Calculated properties

Sn2CSi5 (space group P-42m) by SevenNet-0 (machine-learned potential) -> wavenumber of the lowest-lying optical phonon at the Brillouin zone centre (negative if imaginary) 54.88 cm-1
SnSi3O8 (space group P2/m), +1.5% uniaxial strain along [001] by GGA-PBEsol -> wavenumber of the lowest-lying optical phonon at the Brillouin zone centre (negative if imaginary) 172.3 cm-1, orientationally averaged electronic relative permittivity ε_r,∞ 3.798, zero-frequency electronic refractive index (directional average) 1.949
cadmium mercury sulfide CdHgS2 (space group P3m1) by GGA-PBEsol -> wavenumber of the lowest-lying optical phonon at the Brillouin zone centre (negative if imaginary) 32.76 cm-1
β-quartz SiO2 by PET-OMat-S (machine-learned potential) -> wavenumber of the lowest-lying optical phonon at the Brillouin zone centre (negative if imaginary) 13.39 cm-1
potassium sodium nickel fluoride KNaNiF4 (space group I4mm) by PET-OMat-S+D3(BJ) (machine-learned potential) -> wavenumber of the lowest-lying optical phonon at the Brillouin zone centre (negative if imaginary) -58.63 cm-1
cadmium zinc oxide CdZnO2 (space group P3m1) by AM05 -> wavenumber of the lowest-lying optical phonon at the Brillouin zone centre (negative if imaginary) 69.05 cm-1
AuHg intermetallic (space group P6_3/mmc) by PET-OMat-S (machine-learned potential) -> wavenumber of the lowest-lying optical phonon at the Brillouin zone centre (negative if imaginary) 59.46 cm-1
Sc3InN4 (space group Pm-3m), at 15 GPa by r²SCAN -> wavenumber of the lowest-lying optical phonon at the Brillouin zone centre (negative if imaginary) 172.9 cm-1
BiSbTe2 (space group P3m1), -1.2% biaxial strain in the (0001) plane by MACE-MPA-0+D3(BJ) (machine-learned potential) -> wavenumber of the lowest-lying optical phonon at the Brillouin zone centre (negative if imaginary) 20.91 cm-1
scandium yttrium nitride Sc4YN5 (space group Immm) by GGA-PBEsol -> wavenumber of the lowest-lying optical phonon at the Brillouin zone centre (negative if imaginary) 148.7 cm-1
NbMo3Si3Ge (space group Pm) by PET-OMat-S (machine-learned potential) -> wavenumber of the lowest-lying optical phonon at the Brillouin zone centre (negative if imaginary) 99.44 cm-1
gamma-TiCu (space group P4/nmm), at 3 GPa by PET-MAD-S 1.6 (machine-learned potential) -> wavenumber of the lowest-lying optical phonon at the Brillouin zone centre (negative if imaginary) 182.8 cm-1
hafnium zirconium oxide HfZrO4, ultrathin sheet, +1% uniaxial strain in its plane, at right angles to a shortest lattice vector by PET-MAD-S 1.6 (machine-learned potential) -> wavenumber of the lowest-lying optical phonon at the Brillouin zone centre (negative if imaginary) 66.98 cm-1
TaNbP2 (space group Imm2), +1.6% biaxial strain in the (001) plane, other dimensions held by GGA-PBE -> wavenumber of the lowest-lying optical phonon at the Brillouin zone centre (negative if imaginary) 149.3 cm-1
TaS2, sheet by GGA-PBE -> wavenumber of the lowest-lying optical phonon at the Brillouin zone centre (negative if imaginary) 219.0 cm-1
cubic RbCdF3 by BLYP -> wavenumber of the lowest-lying optical phonon at the Brillouin zone centre (negative if imaginary) 14.41 cm-1
InGa3TeSe3 (space group P3m1) by PBE+D3(BJ) -> wavenumber of the lowest-lying optical phonon at the Brillouin zone centre (negative if imaginary) 18.90 cm-1
strontium niobium oxide SrNbO3 (space group Pm-3m), on the lattice of SrTiO3 by DFT-LDA (remark: doubtful) -> wavenumber of the lowest-lying optical phonon at the Brillouin zone centre (negative if imaginary) 139.8 cm-1
wurtzite AlSb by GGA-PBE -> wavenumber of the lowest-lying optical phonon at the Brillouin zone centre (negative if imaginary) 47.93 cm-1
hexagonal-diamond Ge (space group P63/mmc), +1.2% biaxial strain in the (0001) plane by DFT-LDA -> wavenumber of the lowest-lying optical phonon at the Brillouin zone centre (negative if imaginary) 53.80 cm-1
Ti2NBr (space group P-6m2), +2% biaxial strain in the (0001) plane, other dimensions held by PET-OMat-S (machine-learned potential) -> wavenumber of the lowest-lying optical phonon at the Brillouin zone centre (negative if imaginary) 159.6 cm-1
KSrCO3F (space group P-6m2), +3% uniaxial strain along [0001] by PBE+D3(BJ)-ATM -> wavenumber of the lowest-lying optical phonon at the Brillouin zone centre (negative if imaginary) 78.01 cm-1, orientationally averaged electronic relative permittivity ε_r,∞ 2.309, zero-frequency electronic refractive index (directional average) 1.520, signed birefringence (n_ε − n_ω) -0.120; vs measured: unstrained KSrCO3F (P-6m2): size of the birefringence 0.1117 (at 532 nm, refractive indices measured at five wavelengths)
B2S2Te (space group I4_1md) by PET-MAD-S 1.6 (machine-learned potential) -> wavenumber of the lowest-lying optical phonon at the Brillouin zone centre (negative if imaginary) 104.1 cm-1
Hg4ZnS5 (space group R3m) by Stillinger-Weber (force field) -> wavenumber of the lowest-lying optical phonon at the Brillouin zone centre (negative if imaginary) 32.65 cm-1
scandium indium oxide ScInO3 (space group R3c) by GGA-PBE -> wavenumber of the lowest-lying optical phonon at the Brillouin zone centre (negative if imaginary) 133.5 cm-1
tin oxide SnO2 (space group C222_1) by PET-OMAD-S (machine-learned potential) -> wavenumber of the lowest-lying optical phonon at the Brillouin zone centre (negative if imaginary) -88.27 cm-1
W2PtNi intermetallic (space group Pmmm) by EAM (force field) -> wavenumber of the lowest-lying optical phonon at the Brillouin zone centre (negative if imaginary) 32.85 cm-1
BSb, sheet by SevenNet-0 (machine-learned potential) -> wavenumber of the lowest-lying optical phonon at the Brillouin zone centre (negative if imaginary) 43.56 cm-1
marcasite FeS2, +3% biaxial strain in the (001) plane, other dimensions held by GGA-PBE -> wavenumber of the lowest-lying optical phonon at the Brillouin zone centre (negative if imaginary) 190.0 cm-1
CsSr2AsI2 (space group P-6m2) by GGA-PBEsol -> wavenumber of the lowest-lying optical phonon at the Brillouin zone centre (negative if imaginary) 40.23 cm-1
WC-type NbN (space group P-6m2), +3% uniaxial strain along [1-100], other dimensions held by PET-MAD-S 1.6 (machine-learned potential) -> wavenumber of the lowest-lying optical phonon at the Brillouin zone centre (negative if imaginary) 484.1 cm-1
zinc cadmium fluoride Zn3CdF8 (space group Pm-3m) by PBE+D3 -> wavenumber of the lowest-lying optical phonon at the Brillouin zone centre (negative if imaginary) -208.9 cm-1